{"compound": "Au2PbSb2", "space_group": "Cmcm", "method": "PET-MAD-S 1.6 (machine-learned potential)", "atomic volume [Å³/atom]": 30.6}
{"compound": "ordered Sc0.5In0.5N", "space_group": "P4/mmm, no. 123", "method": "PET-OMat-S+D3(BJ) (machine-learned potential)", "atomic volume [Å³/atom]": 12.0}
{"compound": "Zn2SnS3 (zinc tin sulfide)", "space_group": "P-3m1, no. 164", "method": "PBEsol", "atomic volume [Å³/atom]": 18.2}
{"compound": "ZnSO4", "space_group": "I-4, no. 82", "method": "TPSS", "atomic volume [Å³/atom]": 16.1, "lab value": "ZnSO4 (Pnma): volume = 11.55 Å³/atom (diffraction)"}
{"compound": "CaHBr", "space_group": "P4/nmm", "system": "+2% biaxial strain in the (001) plane", "method": "PBE+D3(BJ)", "atomic volume [Å³/atom]": 18.9, "lab value": "unstrained CaHBr (P4/nmm): volume = 19.62 Å³/atom (diffraction)"}
{"compound": "HfV2Nb2N5 (hafnium vanadium niobium nitride)", "space_group": "R3m, no. 160", "method": "PBEsol", "atomic volume [Å³/atom]": 9.9}
{"compound": "Au2ZnGeS4", "space_group": "I-42m", "system": "at 6 GPa", "method": "SevenNet-l3i5+D3(BJ) (machine-learned potential)", "atomic volume [Å³/atom]": 19.9}
{"compound": "C54-TiSi2", "system": "biaxially strained by +1.5% in the (001) plane", "method": "SevenNet-l3i5 (machine-learned potential)", "atomic volume [Å³/atom]": 14.5, "lab value": "unstrained TiSi2 (Fddd): volume = 14.14 Å³/atom (diffraction)"}
{"compound": "AsI3", "space_group": "R-3", "system": "+1% uniaxial strain along [1-100]", "method": "r²SCAN+D3(BJ)", "atomic volume [Å³/atom]": 38.9, "lab value": "unstrained AsI3 (R-3): volume = 40.19 Å³/atom (diffraction)"}
{"compound": "In6P5As", "space_group": "C222, no. 21", "system": "biaxially strained by -0.8% in the (001) plane", "method": "PBE", "atomic volume [Å³/atom]": 26.7}
{"compound": "ZrTaNb4N6 (zirconium tantalum niobium nitride)", "space_group": "C2/m, no. 12", "system": "biaxially strained by -1% in the (100) plane", "method": "PBEsol", "atomic volume [Å³/atom]": 10.6}
{"compound": "ordered InP0.4As0.4Sb0.2", "space_group": "I-4m2, no. 119", "method": "PBE", "atomic volume [Å³/atom]": 29.8}